Computed values

## In3La9O2 in P-3m1
HSE06 results
near-Fermi-level density of states (DOS, window half-width ≈ 0.4 eV): 0.669 states/eV per atom

## InCo2FeN in P4/mmm, O_N defect, on 1 of 6 sublattice sites
PBEsol results
substitutional energy: -0.29 eV

## Mn2MgP2O8F2 in P-1, Sn_P defect, on 1 of 4 sublattice sites
HSE06 results
calculated largest eigenvalue gap in the neighborhood of the Fermi level: 3.004 eV
calculated energy gap between occupied and unoccupied states: 3.004 eV
net magnetic moment of the simulation cell (spin only): 1 μB
largest local magnetic moment (spin contribution): 3.427 μB

## ZrHfCSb in P-3m1
HSE06 results
calculated band gap: 0.00 eV

## AlMnCr in I4mm
r²SCAN results
near-Fermi-level density of states (DOS, window half-width ≈ 0.2 eV): 0.500 states/eV per atom
mean carrier speed at the Fermi energy: 3.360 10⁵ m/s

## Y2NO in R-3m, (10-10) surface, 9.8 Å thin film
HSE06 results
calculated band gap: 0.00 eV

## CaRuPtSi2 in I-4m2, neutral Ca interstitial, 25-atom cell, from the pure elements
mBEEF results
remark: doubtful: it includes the strain energy of another functional's geometry
energy of formation: 5.57 eV

## Pt3V in P63/mmc, (0001) surface, 8.9 Å thin film
r²SCAN results
calculated band gap: 0.00 eV

## Cu2BaO2 in I41/amd
HSE06 results
calculated largest eigenvalue gap in the neighborhood of the Fermi level: 2.618 eV
calculated energy gap between occupied and unoccupied states: 2.618 eV

## HfTi4C5 in I4/mmm
r²SCAN+rVV10 results
near-Fermi-level density of states (DOS, window half-width ≈ 0.2 eV): 0.131 states/eV per atom

## In5Ti2 in P4/mbm, (100) surface, 9.9 Å thin film
r²SCAN+rVV10 results
calculated band gap: 0.00 eV
experimental value: bulk In5Ti2 (P4/mbm): band gap 0 eV (metallic, no gap)

## PbGe2F6 in C2/m
LDA results
average electron effective mass: 0.76 m_0

## PbAlTi6 in P-3m1
PET-OMAD-S (machine-learned potential) results
cell volume per atom: 17.0 Å3/atom

## RaF2 in Fm-3m
r²SCAN+D4+SOC results
cell volume per atom: 21.6 Å3/atom
experimental value: volume 21.52 Å³/atom (diffraction)

## ordered CsK0.75Rb0.25HgTe in P222
r²SCAN results
mh* (harmonic average over directions): 0.803 m_0
mixing energy relative to CsRbHgTe and CsKHgTe in the P4222 structure: 4.439 meV atom⁻¹

## GeAsSe, P_As defect in a sheet, on 1 of 12 sublattice sites
LDA results
VBM depth below vacuum: 4.75 eV

## GaAl4PSb4 in Cm, neutral Al vacancy (next to 4 Sb), 30-atom cell, from the pure elements
SevenNet-l3i5 (machine-learned potential) results
energy of formation: 1.43 eV

## Cu2Pd6Ge in P-62m, (10-10) surface, 12.5 Å thin film
r²SCAN results
surface energy per unit area: 1.48 J/m2

## AgPt2Y5 in I4/mcm, Y_Ag^0 defect, calculated in a cell of 32 atoms
r²SCAN results
near-Fermi-level density of states (DOS, window half-width ≈ 0.4 eV): 0.971 states/eV per atom

## Ga5CuTi4 in P4/m, (101) surface, 13.1 Å thin film
HSEsol results
calculated band gap: 0.00 eV

## W3V4 in I4/mmm, (001) surface, 10.6 Å thin film
r²SCAN results
calculated band gap: 0.00 eV

## PbO in P212121, (001) surface, 13.0 Å film
r²SCAN+rVV10 results
electron affinity (EA): 2.80 eV

## HfTi2C2 in R-3m, (11-20) surface, 4.7 Å film
r²SCAN results
mean nearest-neighbour (NN) spacing: 2.055 Å
film thickness measured between the outermost atomic centers: 3.067 Å
minimum interatomic distance: 1.985 Å

## NiV2O6 in C2/c
PBEsol+DMFT results
calculated band gap: 2.96 eV

## Sr2NH in R-3m, Cu_i^0 defect, 28-atom supercell, elemental reference states
SevenNet-l3i5 (machine-learned potential) results
energy of formation: 1.80 eV

## CuAgScY in P4mm, Li_Cu defect, on 1 of 8 sublattice sites
HSE06 results
near-Fermi-level density of states (DOS, window half-width ≈ 0.4 eV): 0.597 states/eV per atom

## ZrSi2 in P21/m
r²SCAN results
compression modulus: 130 GPa

## Al12Mo3Ti in Cm, W_Mo defect (site 1 of 3), on 1 of 6 sublattice sites
OFR2 results
remark: doubtful: the average over energy may be far from the value at the Fermi level itself, and can even change the other way
near-Fermi-level density of states (DOS, window half-width ≈ 0.4 eV): 0.380 states/eV per atom

## Co5Fe2Ti in I4/mmm
PET-OMat-S (machine-learned potential) results
compression modulus: 164 GPa

## Ac2SiBr2 in P-3m1, sheet, 2 layers
LDA results
calculated band gap: 0.36 eV

## NiYGe in Pnma, B_i^0 defect, 24-atom supercell, elemental reference states
r²SCAN+rVV10 results
energy of formation: 1.12 eV

## V3Ti5O16 in P1
MACE-MPA-0 (machine-learned potential) results
VRH shear modulus G: 69.25 GPa
modulus of elasticity (Hill average): 183.5 GPa
max. Γ phonon freq. (computed cell): 772.7 1/cm
mixing energy relative to TiO2 and VO2 in the Pbca structure: 3.020 meV atom⁻¹
isotropic Poisson ratio (VRH): 0.325
polycrystalline longitudinal sound velocity: 8.101 km/s